PBEsol predicts that Fe3Co (P4/nmm) has a V/N of 11.0 Å^3/atom.
r²SCAN+D3(BJ) gives KTiS2 (R3m) a V/N of 20.1 Å^3/atom.
PBEsol gives VWSiC3 (Cm) a V/N of 11.4 Å^3/atom.
r2SCAN gives Fe3Si4 (C2/m) a V/N of 13.1 Å^3/atom.
PET-OMat-S (machine-learned potential) predicts that AuCu3Al2 (I41/amd) has a V/N of 13.8 Å^3/atom.
MACE-MPA-0 (machine-learned potential) gives BaSr5In2Ga2Sn4 (C2) a V/N of 33.4 Å^3/atom.
r2SCAN predicts that MnIrCoPb (Imm2) has a V/N of 15.5 Å^3/atom.
PBEsol predicts that Al3In5P2Sb6 (Pm) has a V/N of 30.0 Å^3/atom.
SCAN+rVV10 gives ZrClBr2 (Cmcm) a V/N of 29.2 Å^3/atom.
MACE-MPA-0 (machine-learned potential) predicts that CsNa5As2 (Immm) has a V/N of 33.7 Å^3/atom.
r2SCAN predicts that V7Co6 (R-3m) has a V/N of 11.7 Å^3/atom.
HSE06 gives Mo2Ru5Cu (Amm2) a V/N of 13.5 Å^3/atom.
Measurements on Bi2O2Se (I4/mmm) find a volume of 18.49 Å³/atom (diffraction). r2SCAN predicts that Bi2O2Se (C2/c) has a V/N of 20.2 Å^3/atom.
PBEsol gives Ag2B2SSe3 (P1) a V/N of 17.7 Å^3/atom.
optPBE-vdW gives Nb4Ru8Li3In (Pm-3m) a V/N of 14.9 Å^3/atom.
HSE06+D3 gives CdI2-type VBr2 (P-3m1) (remark: not the ground state) a V/N of 26.6 Å^3/atom.